Computed values

DFT-r2SCAN run on tetragonal ordered Zr₀.₅Ti₀.₅C in P4/mmm finished: energy of formation = -1.0 eV per atom
DFT-PBEsol run on monoclinic ordered Zr₀.₅Hf₀.₅O₂ in C2/m finished: lowest optical phonon at the zone centre (negative if imaginary) = 69.65 cm⁻¹
DFT (LDA) run on cubic tungsten hexachloride (WCl₆) in Im3̄m, +0.5% biaxial strain in the (001) plane finished: calculated band gap = 1.7 eV
DFT-PBE run on CoPd in C2/m finished: lattice constant a = 8.946 Å, lattice constant b = 2.681 Å, lattice constant c = 4.571 Å, density = 10.29 g/cm³, mean distance to the nearest neighbour = 2.539 Å, β of the conventional cell = 103.3 °
PBE+D2 run on rock-salt LiCl in Fm-3m, +2.4% biaxial strain in the (110) plane finished: mean electronic relative permittivity = 2.971, long-wavelength refractive index (mean over directions) = 1.724 [experiment: unstrained LiCl (Fm-3m): electronic permittivity 2.75, refractive index 1.662 (at 589.3 nm, immersion method)]
DFT-PBEsol run on trigonal Al1 As1 B3 P3 in P3m1 finished: bulk modulus = 125 GPa
DFT (LDA) run on hexagonal cadmium(II) sulfide (CdS) in P6₃mc, on the lattice of CdSe (remark: without LO-TO splitting) finished: top optical phonon = 253 cm⁻¹ [experiment: CdS (F-43m): highest zone-centre phonon 246 cm⁻¹ (film, 4.1 nm, 100 K, in situ resonant Raman)]
DFT-PBE run on SrAgOF in P4/nmm, at 4 GPa (remark: without LO-TO splitting) finished: top optical phonon = 380 cm⁻¹
PBE+D3(BJ) run on LuOI in P4/nmm, -1% biaxial strain in the (001) plane finished: volume = 22 Å³ per atom [experiment: unstrained LuOI (P4/nmm): volume 22.80 Å³/atom (293 K, diffraction)]
PET-MAD-S 1.6 (machine-learned potential) run on Ge5STe4 in I4/mmm (remark: without LO-TO splitting) finished: top optical phonon = 187 cm⁻¹
WC run on orthorhombic titanium orthosilicate (TiSiO₄) in Cmmm (remark: doubtful: it includes the strain energy of another functional's geometry) finished: energy of formation = -2.9 eV per atom
LAK run on tetragonal ordered PbSn₀.₅Ge₀.₅ in P4̄m2 finished: density of states within about 0.2 eV of the Fermi level = 0.205 states/eV per atom, mean Fermi velocity = 6.335 10⁵ m/s
PET-OMat-S (machine-learned potential) run on Fe2Pt3Pd3 in P4mm, -0.75% biaxial strain in the (001) plane finished: energy relative to the unstrained cell = 1.131 meV/atom, mean in-plane stress, positive in tension = -1.660 GPa
DFT-r2SCAN run on C40 HfSn₂, -1.2% biaxial strain in the (0001) plane finished: density of states within about 0.2 eV of the Fermi level = 0.376 states/eV per atom, mean in-plane stress, positive in tension = -3.081 GPa
DFT-PBE run on rhombohedral Ni1 Pt1 in R3̄m, no spin (remark: doubtful) finished: density of states within about 0.4 eV of the Fermi level = 1.803 states/eV per atom
revPBE run on tetragonal Cs1 Cu4 Se3 in P4/mmm finished: volume = 23 Å³ per atom
DFT-PBE run on orthorhombic Al1 Cd1 In1 O4 in Imma, +3% biaxial strain in the (001) plane finished: longest distance from O to its first shell of neighbours = 2.254 Å, strain normal to the (001) plane = -3.538 %
SevenNet-0 (machine-learned potential) run on tetragonal O6 Ru1 Sr2 Zr1 in P4/mmm finished: shear modulus (Hill average) = 67.03 GPa, Young's modulus (Hill average) = 175.6 GPa, elastic constant C11 = 246.9 GPa, elastic constant C12 = 133.4 GPa, elastic constant C13 = 92.47 GPa, elastic constant C33 = 257.2 GPa
DFT-PBEsol run on hexagonal close-packed ruthenium metal, -3.6% biaxial strain in the (11-20) plane, other dimensions held finished: lowest optical phonon at the zone centre (negative if imaginary) = 228.5 cm⁻¹
DFT-PBE run on tetragonal Cu2 Ge1 Li4 Sb1 in P4̄m2, +3.6% biaxial strain in the (100) plane, other dimensions held finished: density of states within about 0.2 eV of the Fermi level = 0.220 states/eV per atom, energy relative to the unstrained cell = 14.74 meV/atom, mean in-plane stress, positive in tension = 4.202 GPa
HSEsol run on monoclinic Al1 In2 N4 Sc1 in Pm, +3% biaxial strain in the (100) plane finished: calculated band gap = 2.0 eV
PET-OMat-S (machine-learned potential) run on wurtzite InSb in P63mc (remark: without LO-TO splitting) finished: top optical phonon = 163 cm⁻¹ [experiment: InSb (zinc blende, F-43m): highest zone-centre phonon 180 cm⁻¹ (Raman spectroscopy)]
PW91 run on CsRbCl2 in P4/mmm, +1% biaxial strain in the (001) plane finished: calculated smallest direct gap = 4.827 eV
DFT-PBEsol run on rhombohedral Mg1 Ni3 O4 in R3̄m, +2.4% biaxial strain in the (11-20) plane, other dimensions held finished: net moment = 0.0 μB per atom